Calculated properties

Ni in Fm-3m by PBE => density of states within about 0.2 eV of the Fermi level 1.645 states/eV per atom, mean Fermi velocity 2.884 10⁵ m/s, spin polarisation near the Fermi level -78.99 %, largest spin moment on one atom 0.686 μB [expt.: ordered moment 0.62 μB (for Ni, neutron scattering)]
LiAgCuS2 in C2/m by LDA (remark: doubtful: it includes the strain energy of another functional's geometry) => formation energy -0.31 eV per atom
SrRuO3 in I4/mcm, +0.8% biaxial strain in the (001) plane by PBEsol => volume 12.0 Å³ per atom [expt.: unstrained SrRuO3 (Pnma): volume 12.08 Å³/atom (diffraction)]
Zr3Si3N8 in R3 by PBE => hole mass (harmonic mean over directions) 1.963 m_e
GaAlO3 in R3c by GW (G₀W₀@PBE) => computed smallest direct gap 6.244 eV [expt.: GaAlO3 (alloy, R-3c): band gap 6.45 eV (film, XPS energy-loss onset)]
CuAu-I AlGaAs2 by PBE => volume 23.7 Å³ per atom
Mo7Ir3 in P3m1 by PBEsol => density 13.88 g/cm³, mean distance to the nearest neighbour 2.727 Å, lattice constant a 2.745 Å, lattice constant c 22.90 Å, mean distance from the Mo site to its 12 nearest neighbours 2.778 Å
Ti2V2Si3Ge in Pmmm by PET-OMat-S (machine-learned potential) => volume 14.2 Å³ per atom
GaAlN2 in P3m1, -2.4% biaxial strain in (0001), no Poisson relaxation by PET-OMAD-S (machine-learned potential) => energy relative to the unstrained cell 19.66 meV/atom, mean in-plane stress, positive in tension -12.66 GPa
FeCoB2 in I-4m2 by LDA => net magnetic moment 0.37 μB per atom
LiNbSO in Pmm2 by PBE => lattice constant a 3.214 Å, lattice constant b 3.716 Å, lattice constant c 5.152 Å, density 3.992 g/cm³, mean distance to the nearest neighbour 2.080 Å, shortest distance from S to its first shell of neighbours 2.392 Å
Ba2SrTi3O9 in P3m1, +2% axial strain in the [1-100] direction by PBE => energy relative to the unstrained cell 1.069 meV/atom, uniaxial stress, positive in tension 1.354 GPa
YNbO4 in P-4m2 by mBJ (remark: doubtful) => mean electron effective mass 0.91 electron masses
SnSi3Ge4 in P3m1, -0.5% biaxial strain in the (11-20) plane by PBEsol => volume 22.8 Å³ per atom
Ba2PbSnO6 in P4/mmm, +0.5% axial strain in the [110] direction by PET-OMAD-S (machine-learned potential) => energy relative to the unstrained cell 0.251 meV/atom, uniaxial stress, positive in tension 1.063 GPa
AlBN2 in R3m by PBE0@PBE => computed smallest direct gap 5.995 eV